Task: estimate the PET-OMAD-S (machine-learned potential) result for cadmoselite (cadmium selenide).
Answer: volume 28.2 Å³/atom
When CdSe (P63mc) is measured, the volume is 28.05 Å³/atom (diffraction).

Task: estimate the PET-OMat-S (machine-learned potential) result for Au2AgIn (Pmm2) (+3.6% shear strain between [001] and [100]).
Answer: energy relative to the unstrained cell 2.111 meV/atom and shear stress 0.982 GPa